crystal; symmetry; case; theory; remark; result; expt.
O₇Sr₄V₂; Cmce; -; PBE+U; -; cell volume per atom 15.0 A^3/atom; -
cadmium thiogallate (CdGa₂S₄); Fd3̄m; +2.4% uniaxial strain along [001], other dimensions held; PBEsol; -; electron band mass 0.10 m0; unstrained CdGa2S4 (I-4): electron mass = 0.19 m_e (single crystal, in the basal plane, 10 K, analysis of measured exciton spectra)
aluminum niobate (AlNbO₄); Imm2; +3% biaxial strain in the (001) plane, other dimensions held; PBE; doubtful; electron band mass 3.44 m0; -
S₄TiZr; P3̄m1; +1.8% shear strain between [0001] and [1-100]; PBEsol+U; doubtful: the gap is so narrow that the bands may be crossed or inverted; calculated E_g^dir 0.461 eV; -
niobium disulfide (NbS₂); P3̄m1; on the lattice of PtS2; r2SCAN+rVV10; doubtful: it relaxed to a cell whose proportions differ from the given one's by over 8%; "density of states within about 0.2 eV of the Fermi energy 0.826 states/eV per atom; average band velocity magnitude at E_F 3.580 10⁵ m/s"; -
AlAsGa₃Sb₃; P3m1; +2% biaxial strain in the (10-10) plane, other dimensions held; PBE; -; "mean nearest-neighbor separation 2.642 Å; shortest Sb–X distance (X in the first shell) 2.684 Å; maximum distance from Sb to its first-shell neighbors 2.755 Å"; -
Li₅NbO₅; C2/m; -; SevenNet-l3i5 (machine-learned potential); without LO-TO splitting; top zone-centre optical mode 697 cm^-1; -
Al₂O₆SiZn; P3̄m1; -; r2SCAN+D4; -; hole eff. mass (directional harmonic avg.) 1.397 m0; -